MoK$_{2}$OF$_{5}$ (#107)
functional: DD-r2SCANH
net magnetization: 0.11 Bohr magnetons per atom

Tl$_{2}$Ba$_{2}$O$_{5}$ (#46)
functional: PET-MAD-S 1.6 (machine-learned potential)
average volume per atom: 18.3 A^3/atom
experiment: Tl2Ba2O5 (Pnma): volume = 18.17 Å³/atom (diffraction)

Ru$_{2}$W$_{2}$V$_{3}$Ta$_{5}$ (#107)
functional: r²SCAN
average volume per atom: 15.7 A^3/atom

Ca2HgZnSe4 (R3m)
functional: GW (G0W0 from HSE06)
calculated smallest valence-to-conduction band gap at the same k-point: 1.767 eV